Calculated properties

## ordered Cd0.5Zn0.5O [#156], +1.2% (0001) biaxial strain
DFT (PBEsol) results
mean atomic volume: 14.0 Å3/atom

## LaPd3B [#221], under an applied pressure of 4 GPa
DFT (PBEsol) results
mean atomic volume: 16.0 Å3/atom
lab value: LaPd3B (Pm-3m) at ambient pressure: volume = 15.13 Å³/atom (diffraction)

## Ta2VC3 [P-3m1], -2.4% uniaxial strain along [0001]
DFT (PBE) results
mean atomic volume: 10.4 Å3/atom

## Sn4C3Ge [Amm2]
PET-MAD-S 1.6 (machine-learned potential) results
mean atomic volume: 18.9 Å3/atom

## AuBSe2 [#156], -3% (0001) biaxial strain
PBE+D3(BJ) results
mean atomic volume: 18.0 Å3/atom

## SrAl2TiO6 [R32]
rigid-ion Morse (force field) results
mean atomic volume: 10.6 Å3/atom

## ordered Ge0.5Si0.5O2 [#65], uniaxially strained by -2% along [100]
DFT (PBEsol) results
mean atomic volume: 8.5 Å3/atom

## LiNa2CuSe2 [#187]
PW91 results
mean atomic volume: 20.8 Å3/atom

## MnCoSb6 [#12]
DFT (PBEsol) results
mean atomic volume: 23.5 Å3/atom

## Au2ZnSiS4 [#121], under an applied pressure of 2 GPa
DFT (PBEsol) results
mean atomic volume: 19.5 Å3/atom

## B1 NbC, under an applied pressure of 10 GPa
DFT (PBE) results
mean atomic volume: 10.9 Å3/atom
lab value: NbC (Fm-3m) at ambient pressure: volume = 11.16 Å³/atom (diffraction)

## Ni [#139]
DFT (PBE) results
mean atomic volume: 10.8 Å3/atom
lab value: Ni (Fm-3m): volume = 10.94 Å³/atom (293 K, diffraction)